Simulation summary

| Crystal | Symmetry | Case | experiment | Functional | Remark | Result |
|---|---|---|---|---|---|---|
| Pb2GeBr6 | P-31m | sheet, 2 layers | - | SG4 | - | computed Eg (direct) 2.370 eV |
| PdY2Se | R-3m | - | - | DFT-PBEsol | - | E_form -1.27 eV per atom |
| TaS2 | R-3m | vanadium at the Ta position, substituted fraction x = 1/8 | - | r²SCAN+D3(BJ) | doubtful | net spin magnetic moment per cell 2.756 μ_B |
| Mo2WHfSi8 | Cmmm | neutral Si vacancy (next to 1 Hf, 4 Mo and 5 Si), 24 atoms/cell | - | BLYP | - | electronic DOS in a window of about ±0.4 eV centered on the Fermi energy 0.424 states/eV per atom |
| NaCl-type BaPo | - | - | - | DFT-r2SCAN | - | electron effective mass 0.37 m₀ |
| SnRuCa(100) | P4/nmm | film 9.0 angstroms in thickness | - | BLYP | - | vacuum work function 3.31 eV |
| BiCd2Tl6Sb | Pm | - | - | DFT-PBEsol | - | volume per atom 27.6 Å3/atom |
| IrW3Ta4 | Pmmm | - | - | TPSS | - | electronic DOS in a window of about ±0.4 eV centered on the Fermi energy 0.526 states/eV per atom |
| Sc3RhCo2Ge3 | Amm2 | (010) surface, 22.1 Å film | - | DFT-HSE06 | - | electronic DOS in a window of about ±0.2 eV centered on the Fermi energy 0.331 states/eV per atom |
| AlGa2Rh4Y(10-10) | R-3m | film 5.0 angstroms in thickness | - | HSE12s | doubtful: it includes the strain energy of another functional's geometry | E_surf 1.80 J/m^2 |
| GaPtSc | Pnma | Zr at the Sc position, substituted fraction x = 1/8 | - | OFR2 | - | electronic DOS in a window of about ±0.4 eV centered on the Fermi energy 0.539 states/eV per atom |
| Co3IrRu(010) | Imm2 | film 3.5 angstroms in thickness | - | vdW-DF-cx | - | net spin moment 0.93 μB/atom |
| PtGaGe | F-43m | (110) surface, 4.2 Å film | - | HSE12s+SOC | - | computed bandgap 0.00 eV |
| Nb5Cu | P4/mmm | (101) surface, 12.4 Å film | - | SG4 | - | vacuum work function 3.43 eV |
| Y3Si | Pnma | - | - | DFT (LDA) | - | electronic DOS in a window of about ±0.4 eV centered on the Fermi energy 1.272 states/eV per atom |
| In2ScS4 | Imma | neutral interstitial Cu, vs. pure elements, 28 atoms/cell | - | DFT-HSE06 | doubtful: it includes the strain energy of another functional's geometry | defect formation enthalpy ΔHf -0.24 eV |
| HfTiMoNi | F-43m | (110) surface, 8.8 Å film | - | DFT-HSE06 | - | electronic DOS in a window of about ±0.2 eV centered on the Fermi energy 0.528 states/eV per atom |
| Ru3W(100) | I4/mmm | film 7.6 angstroms in thickness | - | optB88-vdW | doubtful: it includes the strain energy of another functional's geometry | E_surf 3.23 J/m^2 |
| CrTiHf2C4(010) | C2/m | film 4.7 angstroms in thickness | - | DFT-PBEsol | - | average distance from each atom to its closest neighbor 2.054 Å; film thickness (nucleus to nucleus) 3.234 Å; shortest interatomic distance 1.875 Å |
| AlInAg6 | P4/mmm | Cd at the Ag position (next to 8 Ag, 2 Al and 2 In), substituted fraction x = 1/24 | - | DFT-r2SCAN | - | lattice constant c 8.360 Å; average distance from the dopant site to its 12 nearest neighbors 2.945 Å; relative change in volume per atom 0.622 % |
| Ag3Pt | Pm-3m | Mo at the Pt position, dopant: Mo, 25% | - | vdW-DF2 | doubtful: a missing or small moment may come from starting with too little spin, or none | electronic DOS in a window of about ±0.4 eV centered on the Fermi energy 0.651 states/eV per atom; net spin magnetic moment per cell 0.000 μ_B; maximum site-projected spin moment 0.000 μ_B |
| AlGaO3 | P61 | - | - | r²SCAN+D3(BJ) | doubtful: it includes the strain energy of another functional's geometry | E_form -2.53 eV per atom |
| Cu12Sr | C2/m | neutral native Cu interstitial, 26 atoms/cell | - | DFT-PBEsol | - | electronic DOS in a window of about ±0.4 eV centered on the Fermi energy 0.326 states/eV per atom |
| CsBC2F8(010) | P2_1/m | film 11.3 angstroms in thickness | - | PET-MAD-S 1.6 (machine-learned potential) | - | E_surf 0.12 J/m^2 |
| AgPtRh | P4/nmm | Ni at the Pt position, dopant: Ni, 25% | - | WC | - | electronic DOS in a window of about ±0.4 eV centered on the Fermi energy 1.041 states/eV per atom |
| RuLaSi2(010) | P2_1/m | film 6.1 angstroms in thickness | - | DFT-HSE06 | doubtful: it includes the strain energy of another functional's geometry | E_surf 1.57 J/m^2 |
| Fe2O3 | R-3c | - | ordered moment = 4.22 μB (powder, for Fe, neutron diffraction) | HSEsol | - | maximum site-projected spin moment 0.947 μ_B |
| CdV2Cl6 | C2/m | free-standing 2D crystal, 2-layer-thick film | - | DFT-r2SCAN | not the ground state | computed bandgap 2.16 eV |
| Zn4CaBaO6 | C2/m | - | - | DFT-HSE06 | - | E_form -1.88 eV per atom |
| GaCoIrV | F-43m | Au at the Co position, substituted fraction x = 1/8 | - | DFT-PBEsol | - | electronic DOS in a window of about ±0.4 eV centered on the Fermi energy 0.715 states/eV per atom; electron spin polarization in an energy window around EF 42.87 %; net spin magnetic moment per cell 15.56 μ_B; maximum site-projected spin moment 1.400 μ_B |
| AuSb | Pnma | - | - | r²SCAN-L | doubtful: it includes the strain energy of another functional's geometry | E_form 0.06 eV per atom |
| Zr3S2Se4 | P3m1 | Sb at the Se position (site 4 of 4), substituted fraction x = 1/16 | - | r²SCAN+D3(BJ) | - | ΔE_sub 2.71 eV |